Q: What does DSH give for MgHgZn2S4 (I-42m)?
A: The computed band gap E_g is 3.10 eV.

Q: What does HSE06 give for intermetallic Co₆Cu₃AlIn₂ (C2/m)?
A: The computed band gap E_g is 0.00 eV.

Task: estimate the HSE06 result for NbSn2 (Fddd).
Answer: computed band gap E_g 0.00 eV
Experimentally, it has a band gap of 0 eV (a metal, no gap).

Task: estimate the AK13 result for elemental sulfur (S) (P2₁/c) (4 GPa).
Answer: computed band gap E_g 2.54 eV
In experiments on S (Fddd) at ambient pressure, the band gap is 2.6 eV (300 K).

Task: estimate the r²SCAN+D3(BJ) result for C2HI5 (Pnma) (at 1.5 GPa).
Answer: computed band gap E_g 1.33 eV

Q: What does r²SCAN+D3(BJ) give for C₇H₅NO₅ (P1̄) (under biaxial strain of -1.5% in the (001) plane)?
A: The computed band gap E_g is 2.64 eV.

Q: What does HSE06+D3(BJ) give for SbTeSe4 (P2/m)?
A: The computed band gap E_g is 0.00 eV.

Task: estimate the HSE12 result for K4Ta3NbO12 (Im-3m).
Answer: computed band gap E_g 3.74 eV

Task: estimate the r2SCAN result for Ba4Zr3Te10 (I4/mmm).
Answer: computed band gap E_g 0.00 eV

Task: estimate the revM11 result for Ru₂As₂TeSe (P1̄) (with the lattice vectors of Fe₂As₂TeSe).
Answer: computed band gap E_g 6.35 eV

Task: estimate the LDA result for SrY₄Te₅ (strontium yttrium telluride) (R3̄m).
Answer: computed band gap E_g 0.00 eV

Q: What does rev-vdW-DF2 give for In₃B₃N₄P₂ (Amm2) (10 GPa)?
A: The computed band gap E_g is 0.00 eV.

Q: What does HSEsol give for intermetallic FeCo₁₀Ni (Pmm2) (5 GPa)?
A: The computed band gap E_g is 0.00 eV.

Q: What does HSE06+D3(BJ) give for C7H11NO4 (P21) (at 1 GPa)?
A: The computed band gap E_g is 6.36 eV.

Task: estimate the HSE06 result for Pt₂NiPdSe₈ (platinum nickel palladium selenide) (P1̄) (with the lattice vectors of Pt₂NiPdS₈).
Answer: computed band gap E_g 0.00 eV

Task: estimate the AM05 result for Sn₅SSe₃Te (I4mm) (uniaxial [001] strain of +1%).
Answer: computed band gap E_g 0.15 eV